compound & symmetry & system & theory & remark & top optical phonon [cm-1] & experiment \\
\hline
AgNi & R-3m, no. 166 & +1.5% [0001] uniaxial strain, lateral dimensions fixed & EAM (force field) & without LO-TO splitting & 211 & - \\
w-BN & P63mc, no. 186 & (10-10) biaxial strain, ε = -1% & GGA-PBEsol & without LO-TO splitting & 1131 & unstrained BN (hexagonal, AA' stacking, P63/mmc): highest zone-centre phonon = 1367 cm⁻¹ (infrared spectroscopy) \\
MgSiV2O8 & Amm2 & - & PET-OMat-S (machine-learned potential) & without LO-TO splitting & 908 & - \\
Sr2PbTiO6 & P4/mmm & - & GGA-PBEsol & without LO-TO splitting & 769 & - \\
W2GeSiO8 & P3m1, no. 156 & - & MACE-MPA-0 (machine-learned potential) & without LO-TO splitting & 1050 & - \\
ferroelectric LiNbO3 & R3c & -0.5% biaxial strain in the (10-10) plane & GGA-PBEsol & without LO-TO splitting & 880 & unstrained LiNbO3 (R-3): highest zone-centre phonon = 738 cm⁻¹ (powder, Raman scattering) \\
MoSe2 & - & freestanding sheet, under an in-plane biaxial strain of +3% & GGA-PBE & without LO-TO splitting & 333 & - \\
TlAuBi2 & P4/mmm & - & SevenNet-0 (machine-learned potential) & doubtful: it relaxed to a cell whose proportions differ from the given one's by over 8%; without LO-TO splitting & 67 & - \\
BaSrSn6 & Fm-3m & - & PET-MAD-S 1.6 (machine-learned potential) & without LO-TO splitting & 143 & - \\
AlSb & Pmmn & +1.6% biaxial strain in the (100) plane & r²SCAN & doubtful: differences from other cells or methods may come from unequal k-meshes, smearings or other settings; without LO-TO splitting & 171 & unstrained AlSb (F-43m): highest zone-centre phonon = 319 cm⁻¹ (infrared reststrahlen reflectivity) \\
ordered Cd0.5Zn0.5Se & P3m1, no. 156 & - & GGA-PBEsol & without LO-TO splitting & 210 & - \\
ordered InTe0.5Se0.5 & - & freestanding sheet & GGA-PBE & without LO-TO splitting & 203 & - \\